DFT results

- SiWO4(100) surface [Cmmm], 6.4 Å slab: LDA (remark: doubtful: it includes the strain energy of another functional's geometry) E_surf 1.6 J/m^2
- cadmium(II) iodide, ultrathin sheet, with +1% equibiaxial strain applied in the sheet plane: PBEsol length of lattice vector a 4.260 Å, thickness excluding van der Waals radii 3.370 Å
- NiAgCu4(010) surface [Cm], 3.7 Å slab: PBE (remark: doubtful) electronic DOS in a window of about ±0.2 eV centered on the Fermi energy 0.453 states/eV per atom
- Pb3SnI8, sheet: PBE+D3 conduction band minimum below the vacuum level 3.8 eV
- MoNiSi(110) surface [F-43m], 7.9 Å slab: r²SCAN (remark: doubtful: it includes the strain energy of another functional's geometry) E_surf 2.0 J/m^2
- Mg2Sc2AlGaO8 [Pm]: SevenNet-l3i5 (machine-learned potential) shear sound speed (polycrystalline) 4.178 km s⁻¹, elastic-constant Debye temperature TD 619.7 K
- MgTaNbO6 [P-421m], (100) surface, 4.7 Å film: PBEsol ionisation energy 8.0 eV
- NiSi2 [Fm-3m]: r²SCAN electronic DOS in a window of about ±0.4 eV centered on the Fermi energy 0.270 states/eV per atom
- caesium hexafluoronickelate(IV) [Fm-3m]: PBEsol volume per atom 19 Å³/atom
- zincblende aluminium nitride: LDA volume per atom 10 Å³/atom; vs measured: AlN (P63mc): volume = 10.43 Å³/atom (diffraction)
- Hf2ZrTi2N5(010) surface [Imm2], 8.8 Å slab: LDA electronic DOS in a window of about ±0.2 eV centered on the Fermi energy 0.447 states/eV per atom
- IrAgCuAl9 [P4mm], neutral Ir-on-Al antisite (next to 4 Ag and 8 Al), 24-atom cell, from the pure elements: PBEsol E_f -1.5 eV
- MgSbSe3 [R-3], ultrathin sheet, 2-layer-thick film: PBE+D3(BJ) mean NN distance 2.561 Å, thickness excluding van der Waals radii 10.39 Å, average layer-to-layer distance 6.768 Å
- MgZnF4(100) surface [Cmmm], 10.1 Å slab: PBE conduction band minimum below the vacuum level 4.6 eV
- In5AlSb6 [Cm]: PBE length of lattice vector a 20.19 Å, cell length b 4.647 Å, c-axis length 9.300 Å, angle between the a and c axes of the conventional cell 103.3 degrees
- antimony(III) selenide [Pnma], ultrathin sheet, number of layers: 1: HSE06@PBE calculated E_gap 1.3 eV; vs measured: bulk Sb2Se3 (orthorhombic, Pnma): band gap = 1.2 eV (0 K, approximate)